Calculated properties

PET-OMAD-S (machine-learned potential) gives Ta3Mo3C5N (space group P2) a shear modulus (Hill average) of 185.9 GPa, a Young's modulus (Hill average) of 463.6 GPa, a highest zone-centre vibration of the computed cell of 640.2 cm⁻¹, an energy of mixing from TaMoN2 and TaMoC2 in the Pmm2 structure of -34.58 meV/atom, a Poisson's ratio (Hill average) of 0.247 and a longitudinal speed of sound in a polycrystal of 6.851 km/s.
PET-OMat-S (machine-learned potential) gives CoPd$_2$Se$_4$ (space group C2/m) a shear modulus (Hill average) of 26.72 GPa, a Young's modulus (Hill average) of 73.00 GPa, a highest zone-centre vibration of the computed cell of 207.9 cm⁻¹, an energy of mixing from Pd3Se4 and Co3Se4 in the C2/m structure of 16.29 meV/atom, a Poisson's ratio (Hill average) of 0.366 and a longitudinal speed of sound in a polycrystal of 4.075 km/s.
PET-OMat-S (machine-learned potential) predicts that Ba3SrCa2 (space group P4/mmm) has a shear modulus (Hill average) of 5.58 GPa, a Young's modulus (Hill average) of 14.21 GPa, an elastic constant C11 of 14.53 GPa, an elastic constant C12 of 9.67 GPa, an elastic constant C13 of 9.12 GPa and an elastic constant C33 of 11.07 GPa.
PET-OMat-S (machine-learned potential) predicts that Au$_2$SnSr$_3$ (space group P4/mmm) has a shear modulus (Hill average) of 14.11 GPa, a Young's modulus (Hill average) of 37.22 GPa, an elastic constant C11 of 46.03 GPa, an elastic constant C12 of 34.86 GPa, an elastic constant C13 of 22.60 GPa and an elastic constant C33 of 55.81 GPa.
PET-MAD-S 1.6 (machine-learned potential) predicts that Cu$_2$HfSe$_3$ (space group P2$_1$/m) has a shear modulus (Hill average) of 22.26 GPa, a Young's modulus (Hill average) of 56.74 GPa, a highest zone-centre vibration of the computed cell of 243.6 cm⁻¹, a Poisson's ratio (Hill average) of 0.275, a longitudinal speed of sound in a polycrystal of 3.190 km/s and a transverse speed of sound in a polycrystal of 1.778 km/s.
PET-OMat-S (machine-learned potential) gives zinc-blende NSc a shear modulus (Hill average) of 48.98 GPa, a Young's modulus (Hill average) of 131.5 GPa, an elastic constant C11 of 176.1 GPa, an elastic constant C12 of 120.0 GPa, an elastic constant C44 of 71.14 GPa and a Poisson's ratio (Hill average) of 0.342.
PET-MAD-S 1.6 (machine-learned potential) predicts that Al2 Bi2 Hf1 Pt4 Zr3 (space group No. 5) has a shear modulus (Hill average) of 47.17 GPa, a Young's modulus (Hill average) of 126.2 GPa, a highest zone-centre vibration of the computed cell of 308.1 cm⁻¹, an energy of mixing from Zr2Pt2AlBi and Hf2Pt2AlBi in the I-42d structure of 1.547 meV/atom, a Poisson's ratio (Hill average) of 0.337 and a longitudinal speed of sound in a polycrystal of 4.175 km/s.
MACE-MPA-0 (machine-learned potential) gives CoPt$_2$W (space group Cmcm) a shear modulus (Hill average) of 121.8 GPa, a Young's modulus (Hill average) of 320.9 GPa, a highest zone-centre vibration of the computed cell of 207.1 cm⁻¹, an energy of mixing from WCo3 and WPt3 in the P63/mmc structure of -29.95 meV/atom, a Poisson's ratio (Hill average) of 0.318 and a longitudinal speed of sound in a polycrystal of 4.976 km/s.
GGA-PBEsol gives Al$_2$BaS$_4$ (space group I422) a shear modulus (Hill average) of 21.10 GPa, a Young's modulus (Hill average) of 53.05 GPa, an elastic constant C11 of 58.90 GPa, an elastic constant C12 of 18.72 GPa and an elastic constant C13 of 18.94 GPa.
PET-MAD-S 1.6 (machine-learned potential) predicts that TaB2 (space group I41/amd) has a shear modulus (Hill average) of 197.6 GPa, a Young's modulus (Hill average) of 468.6 GPa, an elastic constant C11 of 471.1 GPa, an elastic constant C12 of 130.2 GPa, an elastic constant C13 of 123.6 GPa and an elastic constant C33 of 542.1 GPa. Experimentally, TaB2 (P6/mmm) has a shear modulus of 228 GPa (powder) and a Young's modulus of 551 GPa (powder).
PET-OMat-S (machine-learned potential) gives In$_2$Pd$_3$Sb (space group Cmcm) a shear modulus (Hill average) of 16.92 GPa, a Young's modulus (Hill average) of 47.73 GPa, a Poisson's ratio (Hill average) of 0.411, a longitudinal speed of sound in a polycrystal of 3.543 km/s, a transverse speed of sound in a polycrystal of 1.379 km/s and an elastic Debye temperature of 169.1 K.
EAM (force field) predicts that Ta8Pd (space group I4/mmm) has a shear modulus (Hill average) of 63.20 GPa, a Young's modulus (Hill average) of 170.0 GPa, an elastic constant C11 of 239.9 GPa, an elastic constant C12 of 156.5 GPa, an elastic constant C13 of 154.0 GPa and an elastic constant C33 of 239.7 GPa.
SevenNet-0 (machine-learned potential) gives NiPY$_2$ (space group Amm2) a shear modulus (Hill average) of 26.22 GPa, a Young's modulus (Hill average) of 71.11 GPa, a Poisson's ratio (Hill average) of 0.356, a longitudinal speed of sound in a polycrystal of 4.637 km/s, a transverse speed of sound in a polycrystal of 2.193 km/s and an elastic Debye temperature of 269.0 K.
r²SCAN predicts that C$_3$FeLa$_3$ (space group Cmcm) (remark: doubtful) has a shear modulus (Hill average) of 22.40 GPa, a Young's modulus (Hill average) of 62.00 GPa, a Poisson's ratio (Hill average) of 0.384, a longitudinal speed of sound in a polycrystal of 4.275 km/s, a transverse speed of sound in a polycrystal of 1.857 km/s and an elastic Debye temperature of 235.8 K.
PET-OMat-S (machine-learned potential) predicts that Au$_3$CaY$_2$ (space group P4/mmm) has a shear modulus (Hill average) of 23.99 GPa, a Young's modulus (Hill average) of 63.91 GPa, an elastic constant C11 of 89.69 GPa, an elastic constant C12 of 49.76 GPa, an elastic constant C13 of 49.26 GPa and an elastic constant C33 of 95.78 GPa.
SevenNet-l3i5+D3(BJ) (machine-learned potential) predicts that Hf$_2$O$_{12}$Y$_4$Zr (space group P1) has a shear modulus (Hill average) of 76.66 GPa, a Young's modulus (Hill average) of 199.0 GPa, a highest zone-centre vibration of the computed cell of 715.6 cm⁻¹, an energy of mixing from Y4Zr3O12 and Y4Hf3O12 in the P-1 structure of -1.804 meV/atom, a Poisson's ratio (Hill average) of 0.298 and a longitudinal speed of sound in a polycrystal of 6.373 km/s.